DFT (r2SCAN) gives In$_{2}$O$_{2}$Te (I4/mmm) a ΔE$_{f}$ of -1.07 eV per atom.

hybrid DFT (HSE06) gives In$_{2}$SnGeGa$_{2}$Te$_{6}$ (Amm2) a ΔE$_{f}$ of -0.22 eV per atom.

hybrid DFT (HSE06) gives Ge$_{3}$Sb$_{2}$Se$_{2}$Te$_{4}$ (R3m) (remark: doubtful: it includes the strain energy of another functional's geometry) a ΔE$_{f}$ of -0.08 eV per atom.

DFT (r2SCAN) predicts that Pb$_{2}$Si$_{6}$C$_{7}$Ge (R3m) has a ΔE$_{f}$ of 0.46 eV per atom.

WC predicts that CoLiCs$_{2}$I$_{6}$ (P-3m1) has a ΔE$_{f}$ of -1.32 eV per atom.

r2SCAN+rVV10 gives Pb$_{2}$Pd$_{6}$Sc (P-62m) a ΔE$_{f}$ of -0.46 eV per atom.

vdW-DF3-opt1 gives Ga$_{3}$B$_{5}$N$_{5}$P$_{3}$ (P3m1) (remark: doubtful: it includes the strain energy of another functional's geometry) a ΔE$_{f}$ of -0.02 eV per atom.

DFT (r2SCAN) gives GaAuSr$_{2}$ (Amm2) a ΔE$_{f}$ of -0.61 eV per atom.

PET-MAD-S 1.6 (machine-learned potential) gives La$_{4}$PSe$_{3}$ (I4/mmm) a ΔE$_{f}$ of -2.19 eV per atom.

hybrid DFT (HSE06) gives KAu2AsO4 (I222) a ΔE$_{f}$ of -0.85 eV per atom.

rSCAN predicts that AuRbCs$_{4}$O$_{2}$S (P4/mmm) (remark: doubtful: it includes the strain energy of another functional's geometry) has a ΔE$_{f}$ of -1.11 eV per atom.

MACE-MPA-0 (machine-learned potential) predicts that Mg$_{2}$Eu (P6/mmm) (remark: doubtful: it relaxed to a cell whose proportions differ from the given one's by over 8%) has a ΔE$_{f}$ of -0.05 eV per atom.

DFT (r2SCAN) predicts that NiPdMo$_{2}$Si$_{2}$ (F-43m) has a ΔE$_{f}$ of 0.11 eV per atom.

DFT-PBEsol gives AuK$_{2}$Rb$_{3}$Sb$_{2}$ (R-3m) a ΔE$_{f}$ of -0.46 eV per atom.

MACE-MPA-0 (machine-learned potential) gives Al$_{5}$Rh$_{6}$Ta (Cmmm) a ΔE$_{f}$ of -0.97 eV per atom.

SevenNet-0 (machine-learned potential) predicts that InCd$_{6}$Sb (I4/mmm) has a ΔE$_{f}$ of 0.05 eV per atom.

DFT-PBEsol predicts that Zn$_{2}$Pb$_{2}$S$_{3}$Se (R3m) has a ΔE$_{f}$ of -0.48 eV per atom.

TM gives ZnNi$_{2}$RuSc$_{4}$ (R-3m) (remark: doubtful: it includes the strain energy of another functional's geometry) a ΔE$_{f}$ of -0.43 eV per atom.

DFT (r2SCAN) predicts that Hf5Mo4Fe (P4/mmm) has a ΔE$_{f}$ of 0.02 eV per atom.

MS-B86bl predicts that AlCuRbF$_{6}$ (P312) has a ΔE$_{f}$ of -2.60 eV per atom.

rVV10 gives C6H18F2N2Pd (C2/m) a ΔE$_{f}$ of -0.40 eV per atom.

PET-MAD-S 1.6 (machine-learned potential) gives KAuCdTe2 (P2/c) a ΔE$_{f}$ of -0.66 eV per atom.

PET-OMat-S (machine-learned potential) predicts that Al$_{2}$NiCuRh$_{2}$ (Cmcm) has a ΔE$_{f}$ of -0.28 eV per atom.

hybrid DFT (HSE06) predicts that Ba4As2S (Fd-3m) has a ΔE$_{f}$ of -1.48 eV per atom.

hybrid DFT (HSE06) predicts that HfSeCl$_{2}$ (R3m) has a ΔE$_{f}$ of -1.07 eV per atom.

MS-B86bl gives KBaAs (P-62m) a ΔE$_{f}$ of -0.74 eV per atom.

DFT (r2SCAN) gives Bi$_{3}$AgNi$_{4}$Ca$_{2}$ (P-4m2) a ΔE$_{f}$ of -0.22 eV per atom.

SCAN+rVV10 gives Au$_{2}$Fe$_{3}$ (P4/mmm) (remark: doubtful: it includes the strain energy of another functional's geometry) a ΔE$_{f}$ of -0.01 eV per atom.

MACE-MPA-0 (machine-learned potential) gives Co2FePtNi2 (P4mm) a ΔE$_{f}$ of 0.00 eV per atom.

vdW-DF-cx predicts that α-V2O5 (Pmmn) (remark: doubtful: it includes the strain energy of another functional's geometry) has a ΔE$_{f}$ of -2.55 eV per atom. As measured, it has a formation enthalpy of -1551 kJ/mol (powder, 298 K, standard enthalpy quoted from the CRC Handbook).

DFT-PBEsol predicts that AlRbAsH (P6$_{3}$mc) has a ΔE$_{f}$ of -0.44 eV per atom.

hybrid DFT (HSE06) gives CdAg$_{2}$GeS$_{4}$ (I-42m) a ΔE$_{f}$ of -0.43 eV per atom.